Crystal; Theory; B0 [GPa]; experiment
ω-tungsten diboride; vdW-DF2; 288; bulk modulus 349 GPa (powder, ultrasonic)
Ag (elemental silver); r2SCANh; 100; bulk modulus 102 GPa (fcc, 298 K, from elastic constants)